DFT results

Crystal	Space group	Case	lab value	Functional	Remark	Result
Ru5InAl4	P4/mmm	-	-	LDA	-	volume 13.6 Å³ per atom
C4H6Cl10Ge4	P-1	-0.5% uniaxial strain along [010]	-	rVV10	-	calculated band gap 3.39 eV
SeTe2Zn3	Cc	-	-	r²SCAN	-	volume 26.5 Å³ per atom
AlClS	R3m	+0.8% uniaxial strain along [11-20]	-	HSE06+D3	-	mean transverse strain -0.175 %
CdLi2S2SiTe2	C2	-	-	GGA-PBEsol	-	lowest optical phonon at the zone centre (negative if imaginary) 52.06 cm⁻¹
As4La2MnPt3	P-4m2	spins ferromagnetic	-	LAK	doubtful: it includes the strain energy of another functional's geometry	formation energy -0.97 eV per atom
F6PtZn	P-31c	-	F6PtZn (R-3): volume 12.37 Å³/atom (diffraction)	r²SCAN	-	volume 12.1 Å³ per atom
Mg2S5TeZn4	P3	-	-	GW (G₀W₀@r²SCAN)	-	calculated band gap 3.78 eV